First-principles data

With GGA-PBEsol, we obtain for a (001)-oriented C11b Ni₂Ta surface (3.9 Å film) a surface energy of 2.74 J/m^2.

With DFT-LDA, we obtain for a sheet of ReSTe [R3m] (2 layers) (remark: doubtful) a work function φ of 4.85 eV.

With rev-vdW-DF2, we obtain for a 2D sheet of V₂PbO₆ [C2/m, No. 12] (2 layers) a hole effective mass (harmonic mean over directions) of 5.532 m_0.

With r2SCAN+D3(BJ)-ATM, we obtain for a C-for-N substitution in Zr₃N₄ [I4₁/amd, No. 141] (1 in 16) (remark: doubtful: the cell isn't fully relaxed) a substitution energy E_sub of 4.18 eV.

With HSE, we obtain for neutral Mo on the Se site (site 1 of 7) in ordered W₀.₅Mo₀.₅Se₁.₇₅Te₀.₂₅ [Cm, No. 8] (24-atom cell) a theoretical maximum gap around the Fermi energy of 0.945 eV, a theoretical occupied-unoccupied gap of 0.945 eV, a cell spin magnetic moment of 2 μB and a maximum site-projected spin moment of 2.056 μB.

Calculations on a (110)-oriented SnSSe surface [Imma, No. 74] (8.0 Å film) with HSE06@PBE yield a theoretical energy band gap of 1.50 eV. In the lab, SnSSe (alloy, P-3m1) shows a band gap of 1.59 eV (nanostructure, diffuse reflectance).

With r²SCAN, we obtain for a Se-for-Te substitution in vacancy-ordered double perovskite Cs₂TeI₆ (1 in 4) a substitution energy E_sub of 1.03 eV.

Calculations on beta-Si3N4 [P63/m] with HSE03 yield a theoretical minimum direct band gap of 5.720 eV. In experiments on Si3N4 (γ, spinel, Fd-3m), the band gap is 5.05 eV.

Calculations on B1 NbC with SevenNet-l3i5 (machine-learned potential) yield an E_form of -0.53 eV/atom. In the lab, it shows a formation enthalpy of -33 kcal/mol (NaCl type, 298 K).

Calculations on an Al-for-Si substitution in Si₂N₂O [Cmc2₁, No. 36] (1 in 12) with GGA-PBE yield an a-axis lattice constant of 9.036 Å, a unit-cell parameter b of 5.571 Å, a c-axis lattice parameter of 4.935 Å, a doped-site bond distance d_avg, averaged over the 4 nearest neighbours of 1.827 Å and a relative change in volume per atom of 2.033 %.

Calculations on Ag with MACE-MPA-0 (machine-learned potential) yield a Hill-averaged shear modulus G_H of 26.23 GPa, a VRH Young's modulus of 71.15 GPa, an elastic tensor component C11 of 100.3 GPa, an elastic tensor component C12 of 73.51 GPa and an elastic tensor component C44 of 40.99 GPa. Experiment gives it a shear modulus of 30 GPa (bulk), a Young's modulus of 79 GPa (polycrystal, 291 K, worked, static or longitudinal vibrations), a C11 of 124 GPa (A1, single crystal, 298 K, adiabatic), a C12 of 93.7 GPa (single crystal, 298 K) and a C44 of 46 GPa (cubic, single crystal, 298 K).

With GGA-PBEsol, we obtain for neutral Rh on the Ga site in GaRhLi₂ [I4̄m2, No. 119] (under -3% of biaxial strain in the (001) plane, 32-atom cell) a mean radial shift ⟨Δr⟩ of the defect's first neighbours (negative if inward) of -0.010 Å and a maximum host-atom displacement of 0.048 Å.

Calculations on a (001)-oriented S-Al₂CuMg surface (7.1 Å film) with GGA-PBEsol yield an avg. NN distance r_NN of 2.499 Å, a geometric slab thickness excluding atomic radii of 6.083 Å and a minimum interatomic distance of 2.435 Å.

With HSE06@PBE, we obtain for Ta₃Na₄SbO₁₂ [P1̄, No. 2] a theoretical energy band gap of 4.44 eV.

Calculations on AlLaTe₃ [I4̄m2, No. 119] with DFT-LDA (remark: doubtful: it includes the strain energy of another functional's geometry) yield an E_form of -0.82 eV/atom.

With vdW-DF-cx, we obtain for a (110)-oriented CdAg₂ surface [Immm, No. 71] (9.8 Å film) a density of electronic states g(E) within roughly 0.2 eV on either side of the Fermi level of 0.348 states/eV per atom.